Simulation summary

- ZrMoRu2N2 [P4mm]: MACE-MPA-0 (machine-learned potential) (remark: without LO-TO splitting) highest zone-center phonon 526 cm-1
- orthorhombic Cu2GaAl3 [Pmmm, #47]: PET-OMat-S (machine-learned potential) (remark: without LO-TO splitting) highest zone-center phonon 338 cm-1
- BiSb3Se6 [Cm]: MACE-MPA-0+D3(BJ) (machine-learned potential) (remark: without LO-TO splitting) highest zone-center phonon 204 cm-1
- rhombohedral LaSc2LuO6 [R3, #146], in the LaSc2BiO6 lattice: MACE-MPA-0+D3(BJ) (machine-learned potential) (remark: without LO-TO splitting) highest zone-center phonon 585 cm-1
- rhombohedral PbSnS2 [R-3m, #166], in the PbSnSe2 lattice: GGA-PBE (remark: without LO-TO splitting) highest zone-center phonon 194 cm-1
- orthorhombic TaNbP2 [Imm2, #44]: MACE-MPA-0 (machine-learned potential) (remark: without LO-TO splitting) highest zone-center phonon 309 cm-1
- InGaAl2P4 [R3m], -2% biaxial strain in the (0001) plane: GGA-PBEsol (remark: without LO-TO splitting) highest zone-center phonon 466 cm-1
- trigonal CdZnSeTe [P3m1, #156]: SevenNet-l3i5 (machine-learned potential) (remark: without LO-TO splitting) highest zone-center phonon 175 cm-1
- tetragonal Cs2RbI3 [I4/mmm, #139], +3% [001] uniaxial strain: MACE-MPA-0+D3(BJ) (machine-learned potential) (remark: without LO-TO splitting) highest zone-center phonon 81 cm-1
- tetragonal EuNaInHg [P4/nmm, #129]: PET-OMat-S (machine-learned potential) (remark: without LO-TO splitting) highest zone-center phonon 152 cm-1
- SnSi5 [P3m1]: GFN1-xTB (tight binding) (remark: without LO-TO splitting) highest zone-center phonon 467 cm-1
- CdSb-type zinc monoantimonide, +1% [100] uniaxial strain: r²SCAN (remark: without LO-TO splitting) highest zone-center phonon 196 cm-1 [expt.: unstrained ZnSb (orthorhombic, Pbca): highest zone-centre phonon 195 cm⁻¹ (single crystal, infrared reflectivity)]
- orthorhombic Al3PAs2 [Imm2, #44], -2% [010] uniaxial strain: GGA-PBEsol (remark: without LO-TO splitting) highest zone-center phonon 424 cm-1
- rhombohedral InAlPSb [R3m, #160], biaxial ε∥ = -2%, (0001) plane: SevenNet-l3i5 (machine-learned potential) (remark: without LO-TO splitting) highest zone-center phonon 422 cm-1
- CuAu-type GaInAs2, biaxial ε∥ = -0.5%, (001) plane: PET-OMat-S (machine-learned potential) (remark: without LO-TO splitting) highest zone-center phonon 231 cm-1
- trigonal SrCd2As2 [P-3m1, #164], +2% [1-100] uniaxial strain: PET-MAD-S 1.6 (machine-learned potential) (remark: without LO-TO splitting) highest zone-center phonon 159 cm-1